Calculated properties

- Ni3CuBe2 in P4/mmm: r2SCAN+rVV10 volume 9.3 A^3/atom
- Sr2CuWO6 (strontium copper tungstate) in I4/m: r2SCAN+U modulus of rigidity (G) 59 GPa, Young's modulus E 155 GPa
- AgZn2InS4 in I-4: r2SCAN optical dielectric constant calculated with r2SCAN 5.97
- TbMnSi in P4/nmm: r2SCAN (remark: 4f moments left out) largest local moment 3.60 μ_B, net magnetization 0.00 T, absolute spin polarisation at the Fermi level 0.00 %, E(lowest non-FM order) − E(FM) -177 meV per magnetic atom; vs lab value: ordered moment 8.45 μB (for Tb, 2 K, neutron powder diffraction)
- BaSrO2 in R-3m: vdW-DF3-opt2 net magnetization 0.00 μ_B/atom
- zinc-blende AlAs in F-43m: AMSET without the carriers' screening of phonons (r2SCAN's bands fitted to HSE06's, with spin-orbit coupling) ratio of POP to total scattering rate for electrons in the pristine crystal at T = 600 K 86 %, AMSET peak σS² along the most favourable axis divided by σS² along the least favourable axis at equal n-type doping and 600 K 1.0, n-type PF_max at 600 K (AMSET, best axis) 26.2 μW/(cm K²), electrical conductivity at an electron concentration of 10¹⁹ cm⁻³ and 600 K (AMSET) 124 S/cm, electron mobility at n = 10¹⁹ cm⁻³ and 600 K (AMSET) 77 cm² V⁻¹ s⁻¹
- WC-type ZrSe(21-30) surface in P-6m2: r2SCAN surface energy per unit area 1.57 J/m^2
- NaCrP2O7 (sodium chromium pyrophosphate) in C2, (100) facet: r2SCAN+U surface energy per unit area 0.85 J/m^2
- Al2BiAs in I-42d: Boltzmann equation in r2SCAN+rVV10 off-diagonal fraction κ_OD/κ_L at 300 K (BTE, r2SCAN) 0.53 %, κ_L,max/κ_L,min at 300 K (r2SCAN, BTE) 1.18, κ_lat along the lowest-conductivity axis (T = 300 K, BTE, r²SCAN) 17.18 W/(m K), average relative linewidth ⟨Γ/ω⟩ at 300 K from the r2SCAN phonon Boltzmann equation 0.35 %, κ_l,avg (300 K, phonon BTE, r2SCAN) 19.30 W/(m K)
- BaLa2ZnO5 in I4/mcm: r2SCAN net magnetization 0.00 μ_B/atom
- SiPN3 in P2_1: r2SCAN theoretical density 3.00 g cm⁻³, energy above the convex hull of competing phases 10 meV/atom, E_coh 5.30 eV per atom
- Rb4CdCl6 in R-3c: r2SCAN theoretical density 3.15 g cm⁻³, energy above the convex hull of competing phases -17 meV/atom, E_coh 3.10 eV per atom